Calculated properties

crystal	space group	theory	V/N [Å³ per atom]	experiment
CeFe4As12	Im-3	r²SCAN	16.6	-
LaAs2	P1	r2SCAN+rVV10	25.2	LaAs2 (Cc): volume 24.90 Å³/atom (295 K, diffraction)
KVO3	P4mm	r2SCAN+rVV10	12.9	KVO3 (Pbcm): volume 15.87 Å³/atom (diffraction)
Cs2LaLuS4	P-3m1	r2SCAN+rVV10	29.7	-
Na3VO3Se	R3c	r2SCAN+rVV10	16.3	-
CaCo2PdO6	C2/m	r²SCAN	11.7	-
ScZr2NbGa2	P-3m1	r²SCAN	19.2	-
CaOs2Si2	I4/mmm	GGA-PBE	17.2	-